We ran PBEsol+DMFT on ThCr2Si2-type Co2SrSi2 ((001) plane strained biaxially by -1%) and found that its calculated energy gap is 0.00 eV.
We ran PET-OMat-S (machine-learned potential) on B12SiC (space group R3m) and found that its atomic volume is 8.1 Å³ per atom.
We ran HSE06 on ZnSnSe2 (space group P6_3mc, No. 186) and found that its calculated minimum direct energy gap is 1.595 eV.
We ran HSE06 on Si (space group Ia-3) and found that its atomic volume is 18.1 Å³ per atom. Experimentally, it has a volume of 18.26 Å³/atom (diffraction).
We ran r²SCAN on Ag2Pt3CoSc2 (space group Fmmm, No. 69) and found that its avg. distance from Co to its 12 NNs is 2.825 Å.
We ran PBEsol on Al2B4N5P (space group R3, No. 146) and found that its calculated minimum direct energy gap is 3.460 eV.
We ran PBEsol on In2Zn2SrBa (space group P-3m1, No. 164) and found that its calculated energy gap is 0.00 eV.
We ran PET-OMat-S (machine-learned potential) on NiRu2Hf3 (space group P4/mmm, No. 123) (remark: without LO-TO splitting) and found that its maximum zone-center phonon frequency (no LO-TO splitting) is 197 cm⁻¹.